Calculated properties

[DFT-PBEsol] MgZn2O3 (P3m1), external pressure of 8 GPa (remark: without LO-TO splitting): highest zone-center phonon frequency = 622 cm-1
[DFT (r2SCAN)] Pb2ZrTaO6 (P4/mmm), external pressure of 12 GPa: change in volume = -5.558 %
[PET-OMat-S (machine-learned potential)] K2MoCl6 (potassium hexachloromolybdate(IV)) (Fm-3m), (111) biaxial strain, ε = +1.5%: volume = 29 Å³/atom; vs experiment: unstrained K2MoCl6 (Fm-3m): volume 26.55 Å³/atom (diffraction)
[PET-OMAD-S (machine-learned potential)] Ba2Bi (I4/mmm), (001) biaxial strain, ε = +1%: volume = 44 Å³/atom
[r2SCAN+D3(BJ)] Cd2I3Cl (R-3m), +1.6% biaxial strain in the (0001) plane: calculated band gap = 2.3 eV
[AM05] Ba3SnTi2O9 (P4/mmm): mean electron effective mass = 0.64 m_e
[optB88-vdW] ZrW4N5 (I4/m) (remark: doubtful): density of states within about 0.2 eV of the Fermi level = 0.361 states/eV per atom
[DFT-PBEsol] LiMgAuSn (F-43m), using the LiMgPdSn cell parameters: lowest optical phonon at the zone centre (negative if imaginary) = 129.2 cm⁻¹
[PET-OMat-S (machine-learned potential)] TiWGe (P-62m): lowest optical phonon at the zone centre (negative if imaginary) = 98.29 cm⁻¹
[PW91] ZrCo6Ge3Si3 (P-6m2): density of states within about 0.4 eV of the Fermi level = 0.679 states/eV per atom
[PET-OMat-S (machine-learned potential)] spinel cadmium indium selenide (Fd-3m), uniaxial strain ε = +2.4% along [111]: volume = 28 Å³/atom
[DFT (LDA)] TiSe2 (P42/nmc): volume = 20 Å³/atom; vs experiment: TiSe2 (P-3m1): volume 21.60 Å³/atom (diffraction)